Ag$_2$Zn$_3$O$_4$ (Cc, No. 9) by DFT-r2SCAN → calculated E$_g$ (direct) 0.16 eV
δ-AlO(OH) (Pmn2$_1$, No. 31) by DFT-HSE06 → calculated E$_g$ (direct) 7.88 eV, mass density 3.53 g cm⁻³, energy relative to competing phases 38 meV per atom; vs observed: density = 3.533 g/cm³ (δ)
Be$_3$(BO$_3$)(CO$_3$)(OH) (P1, No. 1) by DFT-HSE06 → calculated E$_g$ (direct) 7.57 eV, mass density 2.33 g cm⁻³, energy relative to competing phases 39 meV per atom
Co$_2$ClF$_3$ (P4$_2$/m, No. 84) by r2SCAN+U+rVV10 → calculated E$_g$ (direct) 3.14 eV
Mg$_6$Ga$_2$O$_9$ (C2/m, No. 12), non-spin-polarized by DFT-r2SCAN → calculated E$_g$ (direct) 3.21 eV
BiVO$_3$ (Cc, No. 9) by r2SCAN+U → calculated E$_g$ (direct) 1.30 eV
CsAg$_5$Te$_3$ (P4$_2$/mnm, No. 136) by HSEsol → calculated E$_g$ (direct) 0.53 eV, mass density 7.27 g cm⁻³, energy relative to competing phases -9 meV per atom
Be$_4$NiO$_5$ (Pca2$_1$, No. 29) by r2SCAN+U → calculated E$_g$ (direct) 3.16 eV
NiCoO2 (R-3m) by DFT-HSE06 → calculated E$_g$ (direct) 4.36 eV
Be$_4$MnO$_5$ (R3m, No. 160) by r2SCAN+U → calculated E$_g$ (direct) 2.48 eV
CsCl-type CsAu (Pm-3m) by DFT-HSE06 → calculated E$_g$ (direct) 1.82 eV, calculated band gap with SOC 1.14 eV; vs observed: optical gap = 2.6 eV (optical absorption)
La$_2$FeS$_4$ (Fd$\bar{3}$m, No. 227) by r2SCAN+rVV10 → calculated E$_g$ (direct) 0.12 eV
ScInHfS$_5$ (P6$_3$mc, No. 186) by r2SCAN+rVV10 → calculated E$_g$ (direct) 2.10 eV
Ni2NbO5 (P-1) by DFT-HSE06 → calculated E$_g$ (direct) 2.32 eV, mass density 5.73 g cm⁻³
Sn$_2$VO$_5$ (P$\bar{1}$, No. 2) by r2SCAN+U+rVV10 → calculated E$_g$ (direct) 1.28 eV
Bi$_3$SbTe$_6$ (P2$_1$/m, No. 11) by r2SCAN+rVV10 → calculated E$_g$ (direct) 0.75 eV
Ti$_2$SnO$_5$ (P$\bar{3}$, No. 147) by r2SCAN+rVV10 → calculated E$_g$ (direct) 1.22 eV
Cr$_2$OCl$_4$ (C2/m, No. 12) by r2SCAN+U+rVV10 → calculated E$_g$ (direct) 1.95 eV
Zn$_2$SiO$_4$ (Imma, No. 74) by DFT-HSE06 → calculated E$_g$ (direct) 4.63 eV; vs observed: Zn2SiO4 (willemite, R-3): band gap = 5.4 eV
MgAl$_2$Se$_4$ spinel by DFT-HSE06 → calculated E$_g$ (direct) 2.65 eV
LiMgHfNbO$_6$ (R3, No. 146) by DFT-HSE06 → calculated E$_g$ (direct) 5.51 eV
CoIr$_2$S$_5$ (C2/c, No. 15) by HSE06+D3 → calculated E$_g$ (direct) 0.83 eV, mass density 8.06 g cm⁻³
Pb$_2$OsO$_4$ (P4$_2$/mbc, No. 135) by DFT-HSE06 → calculated E$_g$ (direct) 1.80 eV
SrCu$_2$(BO$_3$)$_2$ (I$\bar{4}$2m, No. 121) by r2SCAN+U → calculated E$_g$ (direct) 2.10 eV, calculated band gap with SOC 2.06 eV